First-principles data

crystal & symmetry & case & observed & theory & remark & result \\
\hline
GaCuV2 & P2_1/m & - & - & r²SCAN+rVV10 & - & E_form -0.13 eV per atom \\
VAu2AgSe4 & P-42m & - & - & AM05+U & - & directional harmonic mean hole mass ⟨1/mh*⟩⁻¹ 0.413 m₀ \\
Cu4W3NbTi4 & I4mm & - & - & PET-OMat-S (machine-learned potential) & - & polycrystalline shear wave velocity 2.607 km s⁻¹; Debye temperature from elastic constants 352.1 K \\
AlIrCeH2 & P6_3/mmc & Ce_Al^{×}, pure-element reservoirs, 30-atom supercell & - & MACE-MPA-0 (machine-learned potential) & - & E_f 1.93 eV \\
ThBa2S6 & P4_2/nmc & (100) facet, thickness t = 10.9 Å & bulk ThBa2S6 (P42/nmc): band gap = 2.46 eV (optical measurement) & HSE06 & - & calculated energy gap 2.19 eV \\
Ni2LaBaAs2 & P-3m1 & Sn_As, site fraction 1/8 & - & r²SCAN & - & cell parameter a 4.173 Å; lattice constant c 9.059 Å; avg. dopant–NN distance (3 neighbors) 2.566 Å; ΔV_atom/V_atom 2.379 % \\
Al3N2As & I-4m2 & Se_As, ε_biaxial = -0.75%, strain plane (001) in the ordered-cell basis, Se doping level 11.1% & - & HISS & - & DOS near EF (about ±0.4 eV) 0.072 states/eV per atom \\
PtAg2 & P-3m1 & (10-11) surface, 4.6 Å film & - & HISS & doubtful: it includes the strain energy of another functional's geometry & specific surface energy 1.39 J/m2 \\
Sc8Te3Se & Amm2 & - & - & PET-OMat-S (machine-learned potential) & - & polycrystalline shear wave velocity 2.631 km s⁻¹; Debye temperature from elastic constants 311.1 K \\
NbTe4 (niobium tetratelluride) & P4/mcc & - & band gap = 0 eV (metallic, no gap) & optB86b-vdW & - & calculated energy gap 0.00 eV \\
AlCu2Ni & P4/mmm & Ge_Al, site fraction 1/8 & - & r²SCAN & - & substitutional energy 0.96 eV \\
InTaO4 (indium tantalate) & C2/m & (001) facet, thickness t = 6.6 Å & - & HSE06 & - & VBM depth below vacuum 9.07 eV \\
TiGeO4 & C2/m & (110) surface, 7.0 Å film & - & HISS & - & calculated energy gap 5.48 eV \\
Pd5Ni & P4/mmm & (101) surface, 7.9 Å film & - & MACE-MPA-0 (machine-learned potential) & - & specific surface energy 1.68 J/m2 \\
orthorhombic triiron boride & - & - & - & PBEsol & - & volume per atom 9.3 Å^3/atom \\
Hf4O & Pm-3m & O_i^{×}, 40-atom supercell, Hf-rich conditions & - & r²SCAN & - & E_f 0.41 eV \\
HfZr6N7 & I4/mmm & C substituting for N (site 1 of 4), 7.14% C & - & PBEsol & - & DOS near EF (about ±0.4 eV) 0.305 states/eV per atom \\
HgZn2S2Se & R3m & (11-20) surface, 5.9 Å film & - & HISS & - & calculated minimum direct band gap 3.038 eV \\
Zn8N4H3F & C222 & - & - & PBEsol & doubtful: it relaxed to a cell whose proportions differ from the given one's by over 8% & E_form -0.09 eV per atom \\
Hf3SSeTe4 & P3m1 & Va_Hf^{×} (next to 3 S), periodic cell with 36 atoms & - & r²SCAN+D3(BJ) & doubtful: the cell, or its vacuum, may be too small for this result & DOS near EF (about ±0.4 eV) 0.177 states/eV per atom \\
La4Ni3O8 & I4/mmm & - & - & vdW-DF-C09 & - & DOS near EF (about ±0.4 eV) 0.430 states/eV per atom \\
PtNiCuAl3 & P3m1 & Ag substituting for Cu, 1 in 6 & - & PBEsol & - & substitutional energy 0.61 eV \\
BiMoTi4 & C2/m & - & - & r²SCAN & - & cell parameter a 10.21 Å; b 3.462 Å; lattice constant c 6.359 Å \\
theta-tantalum nitride & - & - & - & SOGGA & - & DOS near EF (about ±0.4 eV) 0.063 states/eV per atom \\
U2Ni2In & P4/mbm & - & - & LDA & - & DOS near EF (about ±0.4 eV) 2.591 states/eV per atom; largest local magnetic moment (spin contribution) 0.922 μ_B \\
AlPt3 & I4/mcm & W_Pt (site 1 of 2), 4.17% W doping & - & PBEsol & - & DOS near EF (about ±0.4 eV) 0.537 states/eV per atom \\
NiPtS4 & P2/m & atomically thin sheet, layer count 1 & - & LDA & - & calculated minimum direct band gap 0.747 eV \\
Cu3Ag2 & P4/nmm & - & - & PBEsol & - & volume per atom 13.5 Å^3/atom \\
ScIn2AlN4 & Amm2 & Zr substituting for Sc, 1 in 4 & - & r²SCAN+D3(BJ) & - & substitutional energy 0.93 eV \\
Al6CuNi4Rh & Amm2 & - & - & r²SCAN & - & cell parameter a 2.879 Å; b 5.842 Å; lattice constant c 17.41 Å \\
AcBr2I & Cmcm & (010) facet, thickness t = 12.2 Å & - & HISS & - & EA 3.22 eV \\
ordered Sb2S1.5Te1.5 & P2/m & atomically thin sheet, 3-layer & - & rVV10 & - & VBM depth below vacuum 5.16 eV \\